We ran r²SCAN+rVV10 on Bi3InTe6 (space group P3m1) (no spin) and found that its mean atomic volume is 36 A^3/atom.

When MnCoAl2 (space group I4/mmm) (double counting: fixed, bands: r2scan, kelvin: 600) is calculated with r²SCAN+DMFT at 600 K with a fixed double counting, paramagnetic, the energy gap from paramagnetic DMFT is 0.0 eV, the largest screened local moment along one axis from paramagnetic DMFT is 1.71 μ_B and the maximum instantaneous local moment along a single axis (DMFT) is 2.32 μ_B.

When aluminium orthophosphate (space group P21/c) is calculated with r2SCAN meta-GGA, the rigidity modulus is 19 GPa and the Young's modulus of elasticity is 39 GPa. Measurements on AlPO4 (berlinite, P3121) find a shear modulus of 33 GPa (298 K, isotropic average, constant electric field).

When Ag2IrWO6 (space group P-1) is calculated with r2SCAN meta-GGA, the formation energy per atom is -1.2 eV per atom.

When Rb6BaI8 (space group Fm-3m) is calculated with diffusion Monte Carlo on cohesion (with LDA's fixed nodes, against r²SCAN), the DMC correction to the cohesive energy is 0.09 eV per atom.

We ran r2SCAN meta-GGA on MnIrB (space group Pnma) and found that its crystal density is 12.31 g/cm3, its cohesive energy is 5.96 eV per atom and its DOS at EF is 0.29 per eV per atom.

We ran the RPA on formation and cohesion (on r²SCAN's orbitals) on palladium monotelluride (space group R3m) and found that its ACFDT-RPA formation energy is -0.35 eV per atom and its E_coh (RPA) is 3.25 eV per atom. In the lab, PdTe (P63/mmc) shows a formation enthalpy of -9 kcal/mol (298 K) and a cohesive energy of 626 kJ/mol (heats of formation).

We ran r2SCAN meta-GGA on Mn2CuAl (space group C2/m) and found that its formation energy per atom is -0.2 eV per atom.

We ran r2SCAN meta-GGA on Ti2MnSb3(10-11) surface (space group P63/mmc) and found that its γ_surf is 1.1 J m-2.

We ran r²SCAN+U on MnGeO4 (space group Pmn21) and found that its formation energy per atom is -1.9 eV per atom.

We ran r2SCAN meta-GGA on Sc2GaVN2 (space group P63/mmc) and found that its mean atomic volume is 13 A^3/atom.

When Fr4RaSr2CaBi4 (space group Pmn21) is calculated with r²SCAN+rVV10, the compression modulus is 19 GPa.

When Rb3Ti4F16 (space group P-4m2) is calculated with r2SCAN meta-GGA (remark: the magnetic order is undecided), the maximum on-site magnetic moment is 0.52 μ_B, the net magnetization is 0.09 T, the unsigned degree of spin polarisation at EF is 100 % and the lowest energy among non-FM spin configurations, referenced to FM is 0.0 meV per magnetic atom.

When Mo2SiO6 (space group P21) is calculated with r2SCAN meta-GGA (remark: the magnetic order is undecided), the maximum on-site magnetic moment is 0.10 μ_B, the net magnetization is 0.00 T, the unsigned degree of spin polarisation at EF is 1 % and the lowest energy among non-FM spin configurations, referenced to FM is 0.0 meV per magnetic atom.

We ran r²SCAN+rVV10 on Sn2TaO6 (space group P-3) and found that its net magnetization is 0.0 Bohr magnetons per atom.

We ran HSE06 hybrid DFT on SnS3 (space group P21/m) and found that its computed minimum direct band gap is 0.89 eV.

We ran r²SCAN+rVV10 on PbFCl-type praseodymium oxide chloride and found that its crystal density is 5.66 g/cm3 and its energy above the lowest-energy combination of other phases is -210 meV atom⁻¹.

When Mn3GeC (space group Pm-3m) is calculated with r2SCAN meta-GGA, the maximum on-site magnetic moment is 3.00 μ_B, the net magnetization is 0.00 T, the unsigned degree of spin polarisation at EF is 0.00 % and the lowest energy among non-FM spin configurations, referenced to FM is -57 meV per magnetic atom.

When GeIrO3 (space group P-31m) is calculated with r2SCAN meta-GGA, the formation energy per atom is -1.0 eV per atom.

When Ni2Pd3Cu3 (space group P4mm) is calculated with r2SCAN meta-GGA, the mean atomic volume is 13 A^3/atom.

We ran r²SCAN+rVV10 on AlAsS3 (space group C2/m) and found that its computed E_gap is 1.4 eV.

We ran r2SCAN meta-GGA on Mg6CoFe17O31N (space group P1) and found that its maximum on-site magnetic moment is 3.91 μ_B, its net magnetization is 1.13 T and its lowest energy among non-FM spin configurations, referenced to FM is -183 meV per magnetic atom.

We ran r2SCAN meta-GGA on the (10-13) surface of Pt7Al3O6 (space group P-3m1) and found that its γ_surf is 1.6 J m-2.

We ran HSE06 hybrid DFT on TlAlSe2 (space group C2/c) and found that its computed minimum direct band gap is 2.19 eV.

When ScMo(BO3)2 (space group C2/c) is calculated with r2SCAN meta-GGA, the net magnetization is 0.0 Bohr magnetons per atom.

When NiAlAsSe (space group P-3m1) is calculated with r²SCAN+rVV10, the net magnetization is 0.0 Bohr magnetons per atom.

We ran r²SCAN+rVV10 on Cu2Hg2O5 (space group P42/m) and found that its crystal density is 8.99 g/cm3, its energy above the lowest-energy combination of other phases is 151 meV atom⁻¹, its cohesive energy is 3.10 eV per atom and its DOS at EF is 0.18 per eV per atom.

When FeAsTe (space group P21212) is calculated with the RPA on formation and cohesion (on r²SCAN's orbitals), the E_coh (RPA) is 3.32 eV per atom.

We ran r²SCAN+rVV10 on H2Si3CO5 (space group Fmm2) and found that its computed E_gap is 6.1 eV.

When Fe2Ru2CuGa7(111) surface (space group C2) is calculated with r2SCAN meta-GGA, the γ_surf is 1.2 J m-2.

We ran r2SCAN meta-GGA on Li4Mn(PO4)P(203) surface (space group P-421m) (remark: perhaps lowered by a distortion) and found that its γ_surf is 0.9 J m-2.

We ran r²SCAN+U+rVV10 on iron dichloride (space group P-3m1) and found that its mean atomic volume is 22 A^3/atom. In experiments on FeCl2 (R-3m), the volume is 21.91 Å³/atom (diffraction).